Calculated properties

Calculations on the tetragonal B1 Ni3(110) surface (I-4, #82) (11.8 Å film) with DFT-LDA yield a work function of 5.22 eV. Calculations on a film with its surfaces parallel to the (001) planes of Al1 Cu1 V1 (about 8 Å thick, with Ag for the outermost Cu) with r²SCAN yield a work function of 4.52 eV. Calculations on the (101) surface of Mg2Pt4Pd2B (I4/mmm) (13.9 Å film) with GGA-PBEsol yield a work function of 5.09 eV. With r2SCAN+D3(BJ), we obtain for the orthorhombic Cs3 Na1 Te4(010) surface (Immm, #71) (9.7 Å film) a work function of 3.56 eV. As measured, Sn0.5Pb0.5S (alloy, orthorhombic layered (SnS type), Pnma) has a work function of 4.2 eV (film, (100) face, UPS). Calculations on the orthorhombic Pb1 S2 Sn1(100) surface (Pmmn, #59) (6.2 Å film) with GGA-PBEsol (remark: doubtful) yield a work function of 4.02 eV. With r²SCAN, we obtain for the orthorhombic Mo1 Pd2 Si3(110) surface (Pmc21, #26) (9.6 Å film) a work function of 4.81 eV. Calculations on the hexagonal Al1 B2(11-20) surface (P6/mmm, #191) (4.5 Å film) with r²SCAN (remark: doubtful) yield a work function of 5.02 eV. With rMS-RPBEl, we obtain for the (11-20) surface of BaPtAl2 (R3m) (4.4 Å film) a work function of 2.93 eV. Calculations on a film with its surfaces parallel to the (001) planes of Pt2 Ta1 (about 8 Å thick ({11-20} on the underlying hexagonal axes), with Nb for the outermost Ta) with r²SCAN yield a work function of 4.10 eV. With HISS, we obtain for the tetragonal Bi4 Sc5 Sn1(100) surface (I4/m, #87) (9.4 Å film) a work function of 4.55 eV. Calculations on a (110) film of MoCr (about 10 Å thick) with v2-sregTM yield a work function of 4.73 eV. Calculations on the tetragonal Pt1 Rh1 W1(110) surface (I4mm, #107) (7.8 Å film) with GGA-PBEsol yield a work function of 5.05 eV. With SG4, we obtain for the tetragonal Au2 Si2 Yb1(100) surface (I4/mmm, #139) (10.6 Å film) a work function of 4.31 eV. Calculations on the orthorhombic Co2 Fe1 Sb2 Sc1(010) surface (Pmn21, #31) (8.2 Å film) with HISS (remark: doubtful) yield a work function of 3.53 eV. With HSE, we obtain for the tetragonal Al1 Nb3 Ru4(110) surface (P4/mmm, #123) (4.3 Å film) a work function of 4.52 eV. With HSEsol, we obtain for the tetragonal Nb1 Zn5 Zr4(110) surface (P4/mmm, #123) (9.5 Å film) a work function of 4.21 eV.